compound & space group & measured & functional & result \\
\hline
strontium tellurate (SrTeO4) & P2/c & SrTeO4 (Pbcn): volume 15.40 Å³/atom (295 K, diffraction) & PET-MAD-S 1.6+D3(BJ) (machine-learned potential) & V/N 14 Å³ per atom \\
Ta3TiVN5 & P3m1 & - & HISS & density of states within about 0.2 eV of the Fermi energy 0.194 states/eV per atom \\